Simulation summary

1. trigonal Ga₆In₂Se₇Te [P3m1, #156], shear strain of +5.4% between the [11̄00] and [0001] directions: r²SCAN+rVV10 calculated band gap E_g 0.74 eV
2. rhombohedral magnesium tin nitride (MgSnN₂) [R3m, #160], +3% [0001] uniaxial strain, lateral dimensions fixed: LDA calculated band gap E_g 0.00 eV; vs experimental value: unstrained MgSnN2 (alloy, Fm-3m): band gap 2.3 eV